Calculated properties

With PBEsol, we obtain for the neutral sodium vacancy in Suzuki-type Na6MnCl8 (30-atom simulation cell) an average nearest-neighbor outward relaxation at the defect site of 0.081 Å and a maximum displacement of a host atom from its unrelaxed position of 0.192 Å.
With PBE, we obtain for ordered PdTe0.5Se1.5 (space group P21) a shortest nearest-neighbor distance of 2.431 Å.
With MACE-MPA-0 (machine-learned potential), we obtain for NiHg2CdPb2 (space group R-3m) an elastic tensor component C44 of 12.06 GPa.
With PBE, we obtain for a (010)-oriented In4NPAs2 surface (space group Cm) (thickness t = 10.3 Å) an EA of 4.51 eV.
With PBEsol, we obtain for neutral niobium on the tantalum site in ordered Ta0.5Nb0.5C (space group R-3m) (28-atom simulation cell, with respect to the elemental phases) (remark: doubtful: it includes the strain energy of another functional's geometry) a formation energy of 0.12 eV.
With LDA, we obtain for carbon-site phosphorus in Ti2CN (space group R-3m) (1 in every 7 substituted) (remark: doubtful: it includes the strain energy of another functional's geometry) a substitution energy E_sub of 1.60 eV.
With RPBE, we obtain for a (110)-oriented PbCl2 surface (space group Fm-3m) (thickness t = 9.8 Å) (remark: doubtful: it includes the strain energy of another functional's geometry) a surface energy of -0.01 J/m2.
Calculations on rock salt BaO (space group Fm-3m) with rigid-ion Morse (force field) yield a volume of 20.8 Å³ per atom.
Calculations on a (010)-oriented m-HfO2 surface (thickness t = 10.3 Å) with HSE06@PBE yield a calculated smallest direct gap of 3.280 eV. Measurements on bulk HfO2 (monoclinic, P21/c) find a smallest direct gap of 5.61 eV (powder, 300 K, diffuse reflectance).
Calculations on a (10-10)-oriented wurtzite GaAs surface (thickness t = 10.5 Å) with PBEsol yield an ionization potential of 4.97 eV. Measurements on GaAs (F-43m) find an ionisation energy of 5.56 eV.
Calculations on a (001)-oriented rock salt SnTe surface (thickness t = 6.3 Å) with PBEsol yield an ionization potential of 3.91 eV.
With MS2, we obtain for the (100) surface of Au3Bi (space group Pmmn) (9.3 Å film) (remark: doubtful: it includes the strain energy of another functional's geometry) a surface energy of 0.90 J/m2.
With PBE+D3(BJ), we obtain for SnI2 (space group P-3m1) a highest zone-center phonon frequency of the computed cell of 137.9 1/cm.
Calculations on ThGaSi (space group I-4m2) with r²SCAN+D3(BJ)-ATM yield a formation energy of -0.67 eV atom⁻¹.
With MACE-MPA-0+D3(BJ) (machine-learned potential), we obtain for ordered Ba0.5Sr0.5Zr0.5Ti0.5O3 (space group Pmmm) a Hill shear modulus of 88.74 GPa, a modulus of elasticity (Hill average) of 225.6 GPa and a highest zone-center phonon frequency of the computed cell of 766.0 1/cm.
Calculations on the neutral indium vacancy in ordered In0.5Ga0.5P (space group P3m1) (36-atom simulation cell, with respect to the elemental phases) with PBEsol (remark: doubtful) yield a formation energy of 3.45 eV.